| Crystal | Space group | System | Functional | Theoretical E_gap [eV] | experiment |
|---|---|---|---|---|---|
| Cs2AgRhF6 | Fm-3m | on the lattice of Cs2KRhF6 | HSE06 | 3.42 | - |
| Ge2MgSrZn2 | No. 164 | - | PBEsol+SOC | 0.00 | - |
| STe7Zn8 | No. 156 | - | HSE06 | 1.92 | - |
| In3AlP4 | R3m | on the lattice of In3AlAs4 | HSE06 | 1.17 | In3AlP4 (alloy, P63mc): band gap = 2.05 eV (nanostructure, 300 K, cathodoluminescence) |
| GaIn3P3Sb | No. 160 | - | r2SCAN-L | 0.30 | - |
| Ag3Al4Cu | No. 123 | - | r2SCAN+rVV10 | 0.00 | - |
| BrCdF5KSb | No. 1 | - | HSE06 | 4.98 | - |
| AuCuGa2SeTe3 | No. 8 | - | HISS | 0.66 | - |
| GaAlS3 | Cc | - | evGW0@PBEsol | 3.86 | - |
| wurtzite TeZn | - | - | WC | 1.27 | TeZn (P63mc): band gap = 2.3 eV (nanostructure, micro-photoluminescence of single nanowires at room temperature) |
| P3Y2Zr | No. 139 | -0.5% biaxial strain in the (001) plane | PBEsol | 0.00 | - |
| BaPbSe2 | No. 194 | on the lattice of BaCaSe2 | HSE12+SOC | 1.74 | - |
| Au2CaMgSi | No. 119 | on the lattice of CaMgAu2Al | HSEsol | 0.00 | - |
| AlGaHg2 | No. 12 | - | HSE03 | 0.00 | - |
| Cd2GeN4Sn | No. 82 | on the lattice of Zn2SnGeN4 | PBEsol | 0.65 | - |
| BrCa4ClH6 | No. 12 | - | LDA | 1.27 | - |